Simulation summary

Lu₂CdO₄ in Fd3̄m, No. 227 | r2SCAN0 | electronic contribution to the dielectric constant: 3.56 | min. optical phonon freq. (Γ point): 61 1/cm | highest zone-centre phonon wavenumber with the longitudinal-optical (LO) correction: 612 1/cm
CdNpO₄ in C2/m, No. 12 | HSE06, on the structure from r2SCAN | electronic contribution to the dielectric constant: 5.58
Pb₂TeBr₂ in P3̄m1, No. 164 | HSEsol | electronic contribution to the dielectric constant: 7.28 | lowest optical phonon frequency: 41 1/cm | frequency of the highest phonon mode: 137.3 1/cm
orthorhombic lanthanum lutetium oxide | HSEsol | electronic contribution to the dielectric constant: 4.12 | min. optical phonon freq. (Γ point): 74 1/cm | highest zone-centre phonon wavenumber with the longitudinal-optical (LO) correction: 647 1/cm
SrZn₂O₃ in Pmn2₁, No. 31 | r²SCAN | electronic contribution to the dielectric constant: 3.96 | min. optical phonon freq. (Γ point): 69 1/cm | highest zone-centre phonon wavenumber with the longitudinal-optical (LO) correction: 621 1/cm | average frequency of the IR-active modes: 239 1/cm | smallest eigenvalue of the total (electronic + ionic) static dielectric tensor: 9.47
CsAgO in I4/mmm, No. 139 | r²SCAN | electronic contribution to the dielectric constant: 3.67 | min. optical phonon freq. (Γ point): 35 1/cm | highest zone-centre phonon wavenumber with the longitudinal-optical (LO) correction: 535 1/cm
Sr-åkermanite (distrontium magnesium disilicate) | r²SCAN | electronic contribution to the dielectric constant: 2.71 | min. optical phonon freq. (Γ point): 80 1/cm | highest zone-centre phonon wavenumber with the longitudinal-optical (LO) correction: 1075 1/cm | average frequency of the IR-active modes: 174 1/cm
orthorhombic bismuth metasilicate in Cmc2₁, No. 36 | r2SCANh | electronic contribution to the dielectric constant: 4.36 | min. optical phonon freq. (Γ point): 55 1/cm | highest zone-centre phonon wavenumber with the longitudinal-optical (LO) correction: 1090 1/cm
Zn4TeS3 in Pmn21 | HSEsol | electronic contribution to the dielectric constant: 5.83 | min. optical phonon freq. (Γ point): 56 1/cm | highest zone-centre phonon wavenumber with the longitudinal-optical (LO) correction: 345 1/cm
Cd2MnSnO6 in R3 | HSE06, on the structure from r2SCAN | electronic contribution to the dielectric constant: 4.92
Y3GaO6 in Cmc21 | r²SCAN | electronic contribution to the dielectric constant: 3.84 | min. optical phonon freq. (Γ point): 93 1/cm | highest zone-centre phonon wavenumber with the longitudinal-optical (LO) correction: 693 1/cm
C3A (Ca₃Al₂O₆) in I4/mmm, No. 139 | r2SCANh | electronic contribution to the dielectric constant: 3.25 | min. optical phonon freq. (Γ point): 131 1/cm | highest zone-centre phonon wavenumber with the longitudinal-optical (LO) correction: 837 1/cm
cristobalite-like boron orthophosphate | r²SCAN | electronic contribution to the dielectric constant: 2.56 [experiment: electronic permittivity = 2.7 (tetragonal I-4, single crystal, in the basal plane, 300 K, FTIR reflectivity)]
X2-yttrium monosilicate | HSE | electronic contribution to the dielectric constant: 3.15 | min. optical phonon freq. (Γ point): 71 1/cm | highest zone-centre phonon wavenumber with the longitudinal-optical (LO) correction: 1051 1/cm [experiment: electronic permittivity = 3.16 (greatest principal value, infrared generalized ellipsometry)]
Zn₂GeS₄ in I4̄, No. 82 | HSEsol | electronic contribution to the dielectric constant: 5.53 | min. optical phonon freq. (Γ point): 101 1/cm | highest zone-centre phonon wavenumber with the longitudinal-optical (LO) correction: 431 1/cm
ZnIn₂SnP₄ in I4̄, No. 82 | r2SCANh | electronic contribution to the dielectric constant: 9.40 | min. optical phonon freq. (Γ point): 78 1/cm | highest zone-centre phonon wavenumber with the longitudinal-optical (LO) correction: 362 1/cm
lithium aluminum molybdate (LiAlMo₂O₈) in P1̄, No. 2 | HSE | electronic contribution to the dielectric constant: 3.22 | min. optical phonon freq. (Γ point): 73 1/cm | highest zone-centre phonon wavenumber with the longitudinal-optical (LO) correction: 1061 1/cm
HgZn₂Se₃ in Cc, No. 9 | r2SCANh | electronic contribution to the dielectric constant: 7.20 | min. optical phonon freq. (Γ point): 31 1/cm | highest zone-centre phonon wavenumber with the longitudinal-optical (LO) correction: 239 1/cm
ScAl₃N₄ in Cm, No. 8 | r²SCAN | electronic contribution to the dielectric constant: 4.81 | min. optical phonon freq. (Γ point): 203 1/cm | highest zone-centre phonon wavenumber with the longitudinal-optical (LO) correction: 871 1/cm
Sr3Ga3TaSi2O14 in P321 | r2SCANh | electronic contribution to the dielectric constant: 3.12 | min. optical phonon freq. (Γ point): 64 1/cm | highest zone-centre phonon wavenumber with the longitudinal-optical (LO) correction: 1048 1/cm
Mg₃ZnTe₄ in I4̄2m, No. 121 | HSEsol | electronic contribution to the dielectric constant: 5.55 | min. optical phonon freq. (Γ point): 56 1/cm | highest zone-centre phonon wavenumber with the longitudinal-optical (LO) correction: 295 1/cm
perovskite yttrium orthochromite | HSE06, on the structure from r2SCAN+U | electronic contribution to the dielectric constant: 4.60
GaGeO₃ in P3̄1m, No. 162 | r²SCAN | electronic contribution to the dielectric constant: 3.71 | min. optical phonon freq. (Γ point): 144 1/cm | highest zone-centre phonon wavenumber with the longitudinal-optical (LO) correction: 797 1/cm | average frequency of the IR-active modes: 302 1/cm
tetragonal germanium oxide | r2SCANh | electronic contribution to the dielectric constant: 3.83 | min. optical phonon freq. (Γ point): 173 1/cm | highest zone-centre phonon wavenumber with the longitudinal-optical (LO) correction: 877 1/cm [experiment: electronic permittivity = 4.1 (in the basal plane)]
Al₃CrO₆ in R3, No. 146 | HSE06, on the structure from r2SCAN+U | electronic contribution to the dielectric constant: 3.54
RbBiO₂ in C2/c, No. 15 | r²SCAN | electronic contribution to the dielectric constant: 3.70 | min. optical phonon freq. (Γ point): 59 1/cm | highest zone-centre phonon wavenumber with the longitudinal-optical (LO) correction: 592 1/cm | ω_min of the polar optical modes: 87 1/cm | Δn(0): 2.31
HfSnO₄ in P2/c, No. 13 | r2SCANh | electronic contribution to the dielectric constant: 4.04 | min. optical phonon freq. (Γ point): 119 1/cm | highest zone-centre phonon wavenumber with the longitudinal-optical (LO) correction: 775 1/cm
CsSbTeO₆ in Imma, No. 74 | r2SCANh | electronic contribution to the dielectric constant: 3.43 | min. optical phonon freq. (Γ point): 66 1/cm | highest zone-centre phonon wavenumber with the longitudinal-optical (LO) correction: 868 1/cm
Ba₂CuO₂Cl in R3̄m, No. 166 | HSE | electronic contribution to the dielectric constant: 3.23 | min. optical phonon freq. (Γ point): 44 1/cm | highest zone-centre phonon wavenumber with the longitudinal-optical (LO) correction: 675 1/cm
C-type AlP3O9 in Cc | r²SCAN | electronic contribution to the dielectric constant: 2.54 | min. optical phonon freq. (Γ point): 62 1/cm | highest zone-centre phonon wavenumber with the longitudinal-optical (LO) correction: 1358 1/cm | average frequency of the IR-active modes: 468 1/cm
indium monophosphide (InP) | B3LYP | electronic contribution to the dielectric constant: 9.81 | min. optical phonon freq. (Γ point): 288 1/cm | highest zone-centre phonon wavenumber with the longitudinal-optical (LO) correction: 332 1/cm [experiment: electronic permittivity = 9.61 (cubic)]
Li4FeSbO6 in C2 | PBEsol+U, on the structure from r2SCAN+U | electronic contribution to the dielectric constant: 4.14